First-principles data

## In₂BSbAs₂ (space group Imm2, #44)
PET-OMAD-S (machine-learned potential) results
volume: 24.2 Å3/atom

## Pb3CdS4 (space group Pmmm), +1% biaxial strain in the (001) plane
SevenNet-0 (machine-learned potential) results
volume: 25.8 Å3/atom

## TaNbMo₃ (space group Cm, #8), +2% uniaxial strain along [010]
PBEsol results
longest Ta–neighbour distance in the first coordination sphere: 3.240 Å
mean strain normal to the load axis: -0.537 %

## TiSi₂C₃ (space group P3m1, #156), -3% biaxial strain in the (0001) plane
PBE results
harmonic mean of the directional hole effective masses: 0.832 m_e

## Ni4TiZrSi4 (space group Cmmm)
PBEsol results
electronic DOS in a window of about ±0.2 eV centered on the Fermi energy: 0.672 states/eV per atom

## PbHgS₂ (space group P6̄m2, #187)
rev-vdW-DF2 results
ΔHf: -0.16 eV atom⁻¹

## Ge4SSeTe2 (space group Pm)
rev-vdW-DF2 results
lattice constant a: 4.524 Å
b lattice parameter: 4.000 Å
lattice constant c: 11.23 Å
mass density: 5.365 g/cm3
avg. NN distance rNN: 2.627 Å
β (conventional cell): 90.57 deg

## GdPd3As2 (space group C2/m)
PBE+U results
ΔHf: -0.78 eV atom⁻¹

## Cr₂MoO₉ (space group P4/mmm, #123)
PET-OMat-S (machine-learned potential) results
remark: without LO-TO splitting
ω_max(Γ): 705 cm^-1

## Ru₂Ni (space group P4/nmm, #129), -2% biaxial strain in the (100) plane
r2SCAN results
lattice constant c: 10.58 Å
mass density: 11.73 g/cm3
avg. NN distance rNN: 2.518 Å
distance from nickel to the closest atom in its first coordination shell: 2.423 Å
longest Ni–neighbour distance in the first coordination sphere: 2.689 Å
(100) out-of-plane strain: 1.486 %

## SnCd₃Zn₂O₆ (space group P3m1, #156)
PBEsol results
electronic DOS in a window of about ±0.4 eV centered on the Fermi energy: 0.069 states/eV per atom

## TaWO₄ (space group Cmmm, #65)
RPBE results
electronic DOS in a window of about ±0.2 eV centered on the Fermi energy: 0.509 states/eV per atom

## In₈Te₂Se₅S (space group P3m1, #156)
PBE+D3(BJ) results
lattice constant a: 4.076 Å
lattice constant c: 33.58 Å
mass density: 5.502 g/cm3
avg. NN distance rNN: 2.687 Å

## ZrSnS₂Se₂ (space group P3m1, #156), +1% uniaxial strain along [1-100]
PBE+D3(BJ) results
remark: doubtful
effective mass of electrons: 0.43 m_e

## zinc-blende SiGe (space group F-43m), +2% uniaxial strain along [111], other dimensions held
GW (G₀W₀@PBE) results
computed bandgap energy: 0.97 eV
expt.: Si0.5Ge0.5 (alloy, amorphous): optical gap 1.43 eV (film, hydrogenated a-Si,Ge:H, about 50 at.% Ge, magnetron sputtered, Tauc plot)

## GeTi₂O₆ (space group C222, #21)
PBE results
min. optical phonon freq. at Γ (imag. as negative): -34.06 cm^-1
mean high-frequency relative permittivity: 3.238

## Au₂Ge (space group P6₃/mmc, #194), on the lattice of Au2In
PBE results
electronic DOS in a window of about ±0.2 eV centered on the Fermi energy: 0.306 states/eV per atom

## Pb₅Hg₃S₄Se₄ (space group R3m, #160)
revPBE+D3(BJ) results
volume: 33.3 Å3/atom

## AgInI2, sheet
LDA results
electron affinity χ: 3.69 eV

## WSi (space group P6̄m2, #187)
RPBE results
computed bandgap energy: 0.00 eV

## LuInGa₂O₆ (space group R3, #146)
PBE results
volume: 11.8 Å3/atom

## Sr₂NCl (space group R3̄m, #166), +2% biaxial strain in the (0001) plane
PBEsol results
volume: 23.1 Å3/atom
expt.: unstrained Sr2NCl (R-3m): volume 22.81 Å³/atom (diffraction)

## In4AlN3P2 (space group R3m)
PET-OMat-S (machine-learned potential) results
ΔHf: -0.07 eV atom⁻¹

## K₃Ag₃Bi₂ (space group P6̄m2, #187)
HSE03 results
computed bandgap energy: 0.00 eV